First-principles data

DFT-PBEsol predicts that cubic Cs3AlF6 (Fm-3m, cubic) has a lattice constant a of 9.219 Å, a calculated density of 4.575 g/cm^3, a nearest-neighbor distance averaged over all atoms of 2.216 Å, a d_min(Cs–first shell) of 2.783 Å and a longest Cs–neighbour distance in the first coordination sphere of 3.294 Å. When it is measured, a = 9.323 Å (diffraction).
DFT-PBEsol gives CoNi3Si4 (Pm, monoclinic) a lattice constant a of 5.140 Å, a unit-cell parameter c of 5.624 Å, a calculated density of 6.158 g/cm^3, a nearest-neighbor distance averaged over all atoms of 2.256 Å and an angle β between the conventional lattice vectors a and c of 90.12 degrees.
DFT (LDA) predicts that KTiSSe (Pmm2) has a lattice constant a of 3.896 Å, a b of 4.041 Å, a unit-cell parameter c of 7.155 Å, a calculated density of 2.919 g/cm^3 and a nearest-neighbor distance averaged over all atoms of 2.503 Å.
DFT-PBE gives GaAl2N3 (P3m1, trigonal) a lattice constant a of 3.147 Å, a unit-cell parameter c of 7.710 Å, a calculated density of 4.162 g/cm^3, a nearest-neighbor distance averaged over all atoms of 1.912 Å, a d_min(Al–first shell) of 1.896 Å and a longest Al–neighbour distance in the first coordination sphere of 1.920 Å.
PBE+D3(BJ) predicts that Al4TeSeS2 (P3m1, trigonal) (uniaxial strain ε = +3% along [11-20]) has a lattice constant a of 3.734 Å, a unit-cell parameter c of 16.03 Å, a calculated density of 3.190 g/cm^3, a nearest-neighbor distance averaged over all atoms of 2.437 Å, a d_min(S–first shell) of 2.360 Å and a longest S–neighbour distance in the first coordination sphere of 2.389 Å.
rev-vdW-DF2 gives SnZnSSe (P-6m2, hexagonal) (2 GPa) a lattice constant a of 3.833 Å, a unit-cell parameter c of 16.66 Å, a calculated density of 4.622 g/cm^3, a nearest-neighbor distance averaged over all atoms of 2.474 Å, a d_min(S–first shell) of 2.224 Å and a longest S–neighbour distance in the first coordination sphere of 2.224 Å.
DFT (LDA) predicts that GaAlSb2 (R3m) has a lattice constant a of 4.295 Å, a unit-cell parameter c of 21.03 Å, a calculated density of 5.045 g/cm^3, a nearest-neighbor distance averaged over all atoms of 2.625 Å, a d_min(Al–first shell) of 2.631 Å and a longest Al–neighbour distance in the first coordination sphere of 2.642 Å.
DFT-PBEsol predicts that ordered Zr0.75Hf0.25O2 (R-3m, rhombohedral) has a lattice constant a of 3.575 Å, a unit-cell parameter c of 35.02 Å, a calculated density of 7.456 g/cm^3 and a nearest-neighbor distance averaged over all atoms of 2.183 Å.
DFT-PBEsol predicts that ordered WGe0.5Si1.5 (Amm2, orthorhombic) (biaxial ε∥ = -1.5%, (100) plane) has a lattice constant a of 4.588 Å, a b of 4.498 Å, a unit-cell parameter c of 7.786 Å, a calculated density of 10.84 g/cm^3, a nearest-neighbor distance averaged over all atoms of 2.576 Å and a d_min(W–first shell) of 2.573 Å.
DFT-PBE gives LaNbO4 (I41/a) (+0.5% biaxial strain in the (001) plane) a lattice constant a of 5.459 Å, a unit-cell parameter c of 11.69 Å, a calculated density of 5.641 g/cm^3, a nearest-neighbor distance averaged over all atoms of 1.985 Å, a d_min(Nb–first shell) of 1.877 Å and a longest Nb–neighbour distance in the first coordination sphere of 1.877 Å. Measurements on unstrained LaNbO4 (monoclinic, C2/c) find a density of 5.906 g/cm³ (powder, X-ray density, XRD unit cell).
DFT-PBE gives Cs2O (R-3m, rhombohedral) (biaxial ε∥ = -2%, (0001) plane) a lattice constant a of 4.178 Å, a unit-cell parameter c of 22.74 Å, a calculated density of 4.083 g/cm^3, a nearest-neighbor distance averaged over all atoms of 2.868 Å, a d_min(O–first shell) of 2.868 Å and a longest O–neighbour distance in the first coordination sphere of 2.868 Å. Experimentally, unstrained Cs2O (C19 (CdCl2 type), R-3m) has a = 4.28 Å. Experimentally, unstrained Cs2O (hexagonal, R-3m) has a density of 4.65 g/cm³ (298 K).
DFT-PBEsol predicts that Pb3LaTa3O12 (R3m, rhombohedral) (uniaxial strain ε = +1% along [0001]) has a lattice constant a of 5.644 Å, a unit-cell parameter c of 27.29 Å, a calculated density of 9.895 g/cm^3, a nearest-neighbor distance averaged over all atoms of 2.064 Å, a d_min(Pb–first shell) of 2.427 Å and a longest Pb–neighbour distance in the first coordination sphere of 3.028 Å.
DFT-PBEsol gives Ir2PtNiSi4 (Pm, monoclinic) a lattice constant a of 5.318 Å, a b of 3.492 Å, a unit-cell parameter c of 5.984 Å, a calculated density of 11.22 g/cm^3, a nearest-neighbor distance averaged over all atoms of 2.379 Å and an angle β between the conventional lattice vectors a and c of 90.34 degrees.
PBE+D3(BJ) gives SbGaSe2Te (Cm, monoclinic) a lattice constant a of 18.74 Å, a b of 3.943 Å, a unit-cell parameter c of 6.905 Å, a calculated density of 6.255 g/cm^3, a nearest-neighbor distance averaged over all atoms of 2.722 Å and an angle β between the conventional lattice vectors a and c of 96.83 degrees.
DFT-PBEsol predicts that TaZr2NbO8 (P-4m2, tetragonal) (7.5 GPa) has a lattice constant a of 3.531 Å, a unit-cell parameter c of 9.929 Å, a calculated density of 7.840 g/cm^3, a nearest-neighbor distance averaged over all atoms of 2.066 Å, a d_min(Zr–first shell) of 2.069 Å and a longest Zr–neighbour distance in the first coordination sphere of 2.301 Å.
rev-vdW-DF2 gives Sb4NI (P3m1) a lattice constant a of 3.880 Å, a unit-cell parameter c of 24.15 Å, a calculated density of 6.622 g/cm^3 and a nearest-neighbor distance averaged over all atoms of 2.790 Å.
PBE+D3(BJ) gives HfZrBr3Cl3 (P31m, trigonal) (0.5 GPa) a lattice constant a of 6.493 Å, a unit-cell parameter c of 6.050 Å, a calculated density of 4.629 g/cm^3, a nearest-neighbor distance averaged over all atoms of 2.572 Å, a d_min(Hf–first shell) of 2.512 Å and a longest Hf–neighbour distance in the first coordination sphere of 3.064 Å.
DFT-PBE gives GaIn5N6 (P3m1, trigonal) a lattice constant a of 3.524 Å, a unit-cell parameter c of 17.17 Å, a calculated density of 6.548 g/cm^3, a nearest-neighbor distance averaged over all atoms of 2.126 Å, a d_min(In–first shell) of 2.161 Å and a longest In–neighbour distance in the first coordination sphere of 2.206 Å.
DFT-PBEsol predicts that Al2GeSiO7 (Cm, monoclinic) (biaxial ε∥ = -1.5%, (001) plane) has a lattice constant a of 6.256 Å, a b of 7.720 Å, a unit-cell parameter c of 4.967 Å, a calculated density of 3.905 g/cm^3, a nearest-neighbor distance averaged over all atoms of 1.703 Å and a d_min(Si–first shell) of 1.590 Å.
DFT-PBEsol predicts that ZrMoO6 (Pmm2) (-3% biaxial strain in the (100) plane) has a lattice constant a of 3.881 Å, a b of 7.536 Å, a unit-cell parameter c of 3.999 Å, a calculated density of 4.021 g/cm^3, a nearest-neighbor distance averaged over all atoms of 1.883 Å and a d_min(Mo–first shell) of 1.737 Å.
PBE+D3(BJ) gives In2Te3 (R-3m, rhombohedral) (4.5 GPa) a lattice constant a of 4.183 Å, a unit-cell parameter c of 27.33 Å, a calculated density of 7.367 g/cm^3, a nearest-neighbor distance averaged over all atoms of 2.898 Å and an average distance from the In site to its 6 nearest neighbors of 2.952 Å. Experiment gives In2Te3 (sphalerite, F-43m) at ambient pressure a density of 5.8 g/cm³ (high-temperature form). Experiment gives In2Te3 (tetradymite type, R-3m) a = 4.27, c = 29.65 Å (high-pressure phase).
DFT-PBEsol predicts that Sr2TiNbO6 (P4/mmm, tetragonal) (uniaxial strain ε = +1.6% along [001]) has a lattice constant a of 3.947 Å, a unit-cell parameter c of 8.046 Å, a calculated density of 5.458 g/cm^3, a nearest-neighbor distance averaged over all atoms of 2.128 Å, a d_min(O–first shell) of 1.974 Å and a longest O–neighbour distance in the first coordination sphere of 2.023 Å.
DFT-r2SCAN gives NaCdSb (Pnma, orthorhombic) (biaxial ε∥ = +2.4%, (100) plane) a lattice constant a of 7.871 Å, a b of 4.858 Å, a unit-cell parameter c of 8.728 Å, a calculated density of 5.118 g/cm^3, a nearest-neighbor distance averaged over all atoms of 3.040 Å and a d_min(Cd–first shell) of 2.941 Å.
DFT-PBE predicts that Y3Mn6Pb5 (Immm, orthorhombic) has a lattice constant a of 4.438 Å, a b of 10.47 Å and a unit-cell parameter c of 12.89 Å.